K₄₇Mg₈Hg₂I₆₃ (space group Pmm2) was studied in HSE06, where its computed band gap equals 2.00 eV.

Within an independent-particle absorption spectrum with spin-orbit coupling (r2SCAN, with HSE06's shift), SbB₃S₆ (space group P1̄) (gap: HSE06, wavelength: 589, thickness: 500) is found to have a computed height of the onset of absorption above the band gap with spin-orbit coupling of 0.05 eV, a refractive index at 589 nm with spin-orbit coupling of 2.40 and a birefringence at 589 nm with spin-orbit coupling of 0.608.

CoCuZnGa (110) (space group F4̄3m) (slab: large) was studied in RPBE, where its adsorption energy of H by RPBE equals -0.26 eV, its adsorption energy of S by RPBE equals -1.22 eV and its adsorption energy of H less that of S by RPBE equals 0.96 eV.

(CO₂)(TeF₆) (space group R3̄) was studied in r2SCAN+rVV10, where its hole self-trapping energy equals 0.39 eV and its depth of the self-trapped hole's level equals 0.74 eV.

Within r²SCAN, NaRhSn (101) (space group Pnma) (remark: on (101), C next to Na and Rh, O to Na, Rh and Sn) is found to have a barrier to splitting adsorbed CO2 in r2SCAN of 1.40 eV and a transition-state energy for splitting CO2 in r2SCAN of -0.17 eV.

Sc3ZrN4 (space group I4/mmm) was studied in r²SCAN, where its computed band gap equals 0.00 eV.

TaVO₄ (space group I4₁md) was studied in r2SCAN+U, where its bulk modulus equals 231 GPa.

Within r2SCAN+U+rVV10, Co₂TaSbO₆ (space group R3) is found to have an energy of formation of -1.86 eV per atom.

Within r2SCAN+rVV10, HoOCl (space group P4/nmm) is found to have a bulk modulus of 92 GPa.

Yb₆Cu₂₂Zn (space group Fm3̄m) was studied in r²SCAN, where its shear modulus equals 43 GPa and its Young's modulus equals 111 GPa.

Within r²SCAN, W3Al (space group P4/nmm) is found to have an energy of formation of -0.04 eV per atom.

2H-VSe₂ (space group P6₃/mmc) was studied in r2SCAN+D4, where its bulk modulus equals 39 GPa. As measured, VSe2 (1T trigonal, P-3m1) has a bulk modulus of 46.5 GPa (300 K, high-pressure powder x-ray diffraction).

AgB₃O₅ (space group P2₁2₁2₁) was studied in HSE06, where its net moment equals 0.00 μB per atom.

Within r2SCAN+rVV10, GaAlSe₃ (space group Cc) is found to have a bulk modulus of 37 GPa.

Within DD-RSH-CAM with spin-orbit coupling, Cu₂AlBTe₄ (space group I4̄) is found to have a computed excess of the least direct gap over the band gap by DD-RSH-CAM of 0.25 eV.

Within HSE06, Rb₂GeW₃O₁₂ (space group P4₃32) is found to have a computed band gap of 4.58 eV.